First-principles data

orthorhombic BeSiN2 in P212121 by DFT-HSE06 -> theoretical least direct gap 7.21 eV
monoclinic Sr(NO3)2 in P21/c by r²SCAN+rVV10 -> volume 13.2 Å³ per atom [experimental value: Sr(NO3)2 (Pa-3): volume 13.29 Å³/atom (173 K, diffraction)]
hexagonal Li3N in P6/mmm by DFT-r2SCAN -> mean surface energy of the equilibrium shape 0.68 J/m², share of the equilibrium shape on its main form of face 72 %, flatness of the equilibrium shape 1, elongation of the equilibrium shape 1.69, sphericity of the equilibrium shape 0.87, formation energy of a 5 nm particle -0.383 eV per atom
orthorhombic Cr4C3 in Cmmm by DFT-r2SCAN -> net moment 0.00 μB per atom